Calculations on Cu4AgPtNi2 (Pmm2, No. 25) with optPBE-vdW yield a volume of 13.1 Å3/atom.
Calculations on TiNaK2OF5 (I4mm, No. 107) with SevenNet-l3i5 (machine-learned potential) yield a volume of 15.3 Å3/atom.
With DFT (PBEsol), we obtain for SnFeAg2SeS3 (Pmn2_1, No. 31) (remark: not the ground state) a volume of 22.7 Å3/atom.
Calculations on PdAuIn4 (P4/mmm) with r2SCAN meta-GGA yield a volume of 22.6 Å3/atom.
Calculations on PdCoFe10 (C2/m, No. 12) with DFT (PBEsol) yield a volume of 11.5 Å3/atom.
With r2SCAN+D3(BJ)-ATM+SOC, we obtain for ZnSnS2 (Cm, No. 8) a volume of 22.4 Å3/atom.
With r2SCAN meta-GGA, we obtain for MgScZr (I4mm) a volume of 23.4 Å3/atom.
With r2SCAN meta-GGA, we obtain for Pb3Mg4Ba4Ge (I4mm, No. 107) a volume of 32.9 Å3/atom.
With r2SCAN meta-GGA, we obtain for ordered ZnS0.5Te0.5 (R3m, No. 160) a volume of 23.9 Å3/atom.
With HSE06 hybrid DFT, we obtain for rock salt SrPo a volume of 40.1 Å3/atom. In experiments on it, the volume is 39.23 Å³/atom (diffraction).
Calculations on ordered ZrTe0.5Se0.5 (Pmc2_1, No. 26) with mBEEF yield a volume of 22.6 Å3/atom.
With r2SCAN meta-GGA, we obtain for Ru6Mn2NbTa3 (I4mm, No. 107) a volume of 15.3 Å3/atom.